Calculated properties

Zn3OF4 (P-4m2), (001) surface
functional: r²SCAN+rVV10
semilocal ionisation energy: 8.14 eV
semilocal electron affinity: 5.19 eV

rhombohedral gallium fluoride
functional: r²SCAN+rVV10
bulk modulus: 52 GPa
expt.: bulk modulus 28 GPa (powder, angle-dispersive X-ray diffraction up to 10 GPa)

ilmenite-type nickel(II) titanate, (10-14) surface, on: cation
functional: r²SCAN+U
remark: with the H2O split
adsorption energy of H2O on a metal or metalloid ion: -1.32 eV
adsorption energy of CO on a metal or metalloid ion less that of H2O: 0.67 eV

Ba4Sn3O10 (I4/mmm)
functional: HSE06 with spin-orbit coupling where it matters, over all directions
mean electron effective mass: 0.35 electron masses

2H-copper scandium oxide (P63/mmc)
functional: r²SCAN+U
density: 4.57 g/cm³

Ac3BiSc2S6 (Cmc21)
functional: r²SCAN+rVV10
net magnetic moment: 0.00 μB per atom

TlBi12O20 (I23)
functional: r²SCAN
volume: 16.2 Å³ per atom

InPa3O8 (R-3m)
functional: r²SCAN+rVV10
density: 8.74 g/cm³
energy above competing phases: 115 meV/atom
cohesive energy: 7.25 eV/atom

CsTaSe3 (P63mc)
functional: r²SCAN+rVV10
formation energy: -1.17 eV per atom

Tl4ScIn3Se8 (R-3m)
functional: r²SCAN+rVV10
formation energy: -0.84 eV per atom

MoSn15Ge16Si32 (P-4)
functional: r²SCAN
shear modulus: 49 GPa
Young's modulus: 121 GPa

SnGeClF3 (P213)
functional: DD-r²SCANH with spin-orbit coupling
theoretical band gap: 5.82 eV

BaLaPd4GeSi3 (P4/mmm)
functional: r²SCAN
states at Fermi level: 0.53 per eV per atom

Ta2IrAl3 (P4/mmm)
functional: r²SCAN
bulk modulus: 186 GPa

MoSi2N4 (P63/mmc)
functional: r²SCAN+rVV10
volume: 10.2 Å³ per atom

Er4WN4 (P4/nmm)
functional: r²SCAN
density: 11.78 g/cm³
energy above competing phases: 56 meV/atom
states at Fermi level: 0.13 per eV per atom

cesium hydride (Pm-3m), (110) surface
functional: r²SCAN+rVV10
remark: about 0.4 eV less on a face of like energy
semilocal electron affinity: 0.01 eV
semilocal ionisation energy: 3.13 eV

Li31Zr16N31 (Cm), neutral N vacancy, in the nitrogen-rich limit
functional: r²SCAN
formation energy: 4.20 eV

RhPt5 (P-3m1)
functional: r²SCAN
density: 19.83 g/cm³
energy above competing phases: 17 meV/atom
cohesive energy: 5.64 eV/atom
states at Fermi level: 1.76 per eV per atom

Lu2WO6 (P2/c)
functional: the study of doping limits (r²SCAN, against HSE06's band edges)
p-type doping limit above the valence-band top: 1.50 eV

NbMo3O11 (P21/m)
functional: r²SCAN+U+rVV10
remark: the magnetic order is undecided
net magnetic moment: 0.07 μB per atom

AcNi2As2 (Imm2), (100) surface, no spin
functional: r²SCAN
work function: 2.13 eV

Ti3SiB4 (P-6m2), element: Si
functional: r²SCAN
surface energy of the lowest termination of the easiest face: 2.65 J/m²
work function of the lowest termination of the easiest face: 5.06 eV
share of Si in the easiest face as seen from above: 91 %

HgB18As4P16 (P-42m)
functional: r²SCAN
net magnetic moment: 0.00 μB per atom